First-principles data

[DFT (PBE)] gamma-TiCu, neutral Ti vacancy defect, 32-atom host supercell: density of states within about 0.4 eV of the Fermi level = 0.732 states/eV per atom
[revPBE] Ni2HfTiO6 (R3, no. 146): theoretical widest gap near the Fermi level = 1.158 eV, theoretical gap between filled and empty levels = 1.158 eV
[GFN1-xTB (tight binding)] Cu2HgBr4 (I-42m), Cd substituting for Hg, 1 in 5: theoretical gap between filled and empty levels = 2.606 eV
[DFT (PBEsol)] BaCl2 (P-62m, no. 189): volume = 28.2 Å³ per atom [measured: BaCl2 (Fm-3m): volume = 32.95 Å³/atom (diffraction)]
[SevenNet-0 (machine-learned potential)] Hf2ZrSnO8 (Pmmm): formation energy = -3.04 eV per atom
[PBE0] wurtzite MgTe: theoretical widest gap near the Fermi level = 3.920 eV, theoretical gap between filled and empty levels = 3.920 eV [measured: band gap = 3.49 eV (β, wurtzite, direct)]
[DFT (r2SCAN)] Pt2S2SeTe (Cm, no. 8): density of states within about 0.2 eV of the Fermi level = 0.183 states/eV per atom
[DFT (PBE)] InSc2BN4 (Cm, no. 8): theoretical smallest direct gap = 0.992 eV
[PBE+U] Cs2NiO2 (I4/mmm, no. 139), (110) face, 12.3 Å thick layer: largest spin moment on one atom = 1.433 μB
[HSE03] Bi2O2S (I4/mmm, no. 139), (100) face, 7.6 Å thick layer: theoretical smallest direct gap = 2.384 eV
[DFT (r2SCAN)] Sc2AlIn3N6 (C2/m, no. 12), (010) face, 14.3 Å thick layer (remark: doubtful: it includes the strain energy of another functional's geometry): surface energy = 2.02 J/m²
[PET-OMat-S (machine-learned potential)] Mn2AuAl (Pmmm, no. 47), (110) face, 4.5 Å thick layer: surface energy = 1.22 J/m²
[DFT-LDA] Ti4AlGeC2 (P-6m2, no. 187), neutral antisite Al on the Ge sublattice, -1.2% biaxial epitaxial strain on (0001) (ordered-phase indexing), 32-atom simulation cell: density of states within about 0.4 eV of the Fermi level = 0.397 states/eV per atom
[DFT (PBEsol)] Al3B2P5 (Imm2, no. 44), (100) face, 3.6 Å thick layer (remark: doubtful: it includes the strain energy of another functional's geometry): surface energy = 0.79 J/m²
[DFT-LDA] NbWS2Se2 (Cm, no. 8), free-standing 2D crystal, thickness 1 layer (remark: doubtful): work function = 6.02 eV
[PBE+D3(BJ)] rutile SnO2, (100) face, 4.8 Å thick layer (remark: doubtful: it includes the strain energy of another functional's geometry): surface energy = 1.39 J/m²
[HSEsol] Hf2Sn2Se3S5 (Cm, no. 8), free-standing 2D crystal, thickness 1 layer (remark: doubtful): ionization potential = 6.85 eV
[DFT (PBEsol)] VCo2Ni (R-3m): density of states within about 0.4 eV of the Fermi level = 0.861 states/eV per atom, spin polarisation near the Fermi level = -14.23 %, largest spin moment on one atom = 0.371 μB
[DFT (PBEsol)] TiBrCl (P4/nmm) (remark: doubtful: it includes the strain energy of another functional's geometry): formation energy = -1.07 eV per atom
[r2SCAN+rVV10] ullmannite-type PdSbS, (001) face, 9.4 Å thick layer: work function = 4.94 eV
[PBE+D3(BJ)] Mo4SSe7 (P3m1, no. 156): theoretical widest gap near the Fermi level = 0.586 eV, theoretical gap between filled and empty levels = 0.586 eV
[PET-OMat-S (machine-learned potential)] IrCoNiSi6 (P3m1): formation energy = -0.43 eV per atom
[HSE06@PBE] MgZnO2 (R-3m, no. 166), (10-10) face, 3.5 Å thick layer: theoretical band gap = 2.95 eV [measured: Mg0.5Zn0.5O (alloy): band gap = 4.5 eV (film, metastable solid solution)]
[HSE06@PBE] BiTeI (P3m1), sheet, 1 layer (remark: doubtful): ionization potential = 6.27 eV